DFT results

ZrWO5 (space group Pm), +2% biaxial strain in the (001) plane, other dimensions held by DFT-r2SCAN -> mean distance to the nearest neighbour 1.907 Å, shortest distance from W to its first shell of neighbours 1.798 Å, longest distance from W to its first shell of neighbours 2.166 Å
orthorhombic Ta$_{3}$WHfC$_{5}$ (space group Imm2), in the unit cell of Ta$_{3}$WVC$_{5}$ by DFT-PBEsol -> mean distance to the nearest neighbour 2.172 Å, mean distance from the Hf site to its 6 nearest neighbours 2.209 Å
GeBiSbTe4 (space group R-3m), +1% uniaxial deformation along [1-100] by rVV10 -> volume 33.4 Å³/atom
rhombohedral Hf$_{3}$V$_{2}$N$_{5}$ (space group R$\bar{3}$m), in the unit cell of Hf$_{3}$Ti$_{2}$N$_{5}$ by DFT-PBE -> net magnetic moment 0.13 μB/atom
CsRbAgInBr6 (space group F-43m) by PET-MAD-S 1.6 (machine-learned potential) -> volume 33.4 Å³/atom
zinc blende InSb (space group F$\bar{4}$3m), +2.4% [111] uniaxial strain, lateral dimensions fixed by DFT-PBE -> mean distance to the nearest neighbour 2.890 Å, shortest distance from Sb to its first shell of neighbours 2.890 Å, longest distance from Sb to its first shell of neighbours 2.917 Å
delafossite AgAlO2 (space group R-3m) by DFT-PBEsol -> lowest optical phonon at the zone centre (negative if imaginary) 100.3 cm⁻¹
NbSiC2 (space group P63mc), -2.4% uniaxial strain along [11-20] by DFT-PBE -> volume 12.3 Å³/atom
monoclinic ordered InBr$_{0.25}$Cl$_{0.25}$I$_{0.5}$ (space group Cm) by WC -> volume 32.0 Å³/atom
W3Ta2 (space group Fmmm) by DFT-PBE -> volume 16.9 Å³/atom
cubic HfC (space group Fm$\bar{3}$m), in the unit cell of TaC by PET-MAD-S 1.6 (machine-learned potential) -> shear modulus (Hill average) 228.8 GPa, Young's modulus (Hill average) 559.0 GPa, elastic constant C11 764.4 GPa, elastic constant C12 119.8 GPa, elastic constant C44 181.4 GPa; vs lab value: unstrained HfC (B1 NaCl, Fm-3m): shear modulus = 193 GPa, C11 = 500 GPa (298 K), C12 = 114 GPa (298 K); unstrained HfC (Fm-3m): Young's modulus = 460 GPa, C44 = 180 GPa
orthorhombic CoNiAl$_{2}$ (space group Imm2) by DFT-PBEsol -> net magnetic moment 0.09 μB/atom
InAlO3 (space group P63/mmc) by DFT-PBE -> volume 11.2 Å³/atom
rock salt MgTe by DFT-r2SCAN -> Poisson's ratio (Hill average) 0.224, longitudinal speed of sound in a polycrystal 4.473 km/s, transverse speed of sound in a polycrystal 2.669 km/s, elastic Debye temperature 295.9 K
hexagonal WN (space group P6$_{3}$/mmc) by DFT-PBEsol -> density 16.37 g/cm³, mean distance to the nearest neighbour 2.172 Å, lattice constant a 2.881 Å, lattice constant c 5.585 Å, shortest distance from W to another atom 2.172 Å; vs lab value: WN (phase not stated): density = 15940 kg/m³
rhombohedral ordered InP$_{0.4}$As$_{0.6}$ (space group R3m), (11$\bar{2}$0)-plane biaxial strain: -0.75% by GFN1-xTB (tight binding) -> volume 27.2 Å³/atom
AlB2-type VB$_{2}$, (0001)-plane biaxial strain: -3% by BLYP -> density of states within about 0.2 eV of the Fermi level 0.504 states/eV per atom, mean Fermi velocity 4.336 10⁵ m/s, energy relative to the unstrained cell 32.54 meV/atom, mean in-plane stress, positive in tension -21.94 GPa
NaCl-type SnSe, (110)-plane biaxial strain: +1.2% by rSCAN -> volume 27.5 Å³/atom; vs lab value: unstrained SnSe (Fm-3m): volume = 27.27 Å³/atom (diffraction)
NaCl-type MoN by rev-vdW-DF2 -> volume 10.1 Å³/atom; vs lab value: MoN (P63mc): volume = 10.01 Å³/atom (diffraction)
trigonal ordered Ge$_{0.75}$Si$_{0.25}$ (space group P3m1) by SevenNet-l3i5 (machine-learned potential) -> formation energy 0.02 eV/atom
GaAlPAs (space group P3m1), -0.5% biaxial strain in the (0001) plane by DFT-PBEsol (remark: without LO-TO splitting) -> highest zone-center phonon frequency 429 cm-1
orthorhombic ordered AlP$_{0.25}$As$_{0.5}$Sb$_{0.25}$ (space group Amm2) by PET-OMat-S (machine-learned potential) -> bulk modulus 63 GPa
15R-SiC (space group R3m), +1.2% biaxial strain in the (0001) plane by GFN1-xTB (tight binding) -> hole mass (harmonic mean over directions) 0.878 m_e, energy relative to the unstrained cell 4.886 meV/atom, mean in-plane stress, positive in tension 5.665 GPa; vs lab value: unstrained SiC (6H, P63mc): hole mass = 1 m_e (single overall value)
trigonal CNb$_{2}$ (space group P$\bar{3}$m1) by PW91 -> density of states within about 0.2 eV of the Fermi level 0.478 states/eV per atom, mean Fermi velocity 3.087 10⁵ m/s
Pt2Si (space group P-62m) by DFT (LDA) -> theoretical band gap 0.00 eV
orthorhombic MoRe (space group Cmm2) by PW91 -> density of states within about 0.2 eV of the Fermi level 0.924 states/eV per atom
WMoN2 (space group C2/m), +1.6% uniaxial strain along [010] by DFT-PBE -> theoretical band gap 0.00 eV
monoclinic ordered NiGe$_{0.5}$Si$_{0.5}$ (space group P2$_{1}$/m) by MACE-MPA-0 (machine-learned potential) -> volume 12.9 Å³/atom
RbCuO (space group I4/mmm) by DFT-PBEsol -> volume 21.2 Å³/atom; vs lab value: volume = 22.04 Å³/atom (diffraction)
monoclinic ordered Si$_{0.5}$Ge$_{0.5}$ (space group Cm), (010)-plane biaxial strain: -1.6% by MACE-MPA-0 (machine-learned potential) -> energy relative to the unstrained cell 5.828 meV/atom, mean in-plane stress, positive in tension -2.735 GPa
IrCu (space group P-6m2), +2.25% biaxial strain in the (0001) plane, other dimensions held by DFT-PBE (remark: without LO-TO splitting) -> highest zone-center phonon frequency 221 cm-1
YNbO4 (space group Cmmm), at 7.5 GPa by DFT-PBE -> lattice constant a 6.844 Å, lattice constant b 7.019 Å, lattice constant c 3.208 Å, density 5.296 g/cm³, mean distance to the nearest neighbour 2.009 Å; vs lab value: YNbO4 (C2/c) at ambient pressure: density = 5.52 g/cm³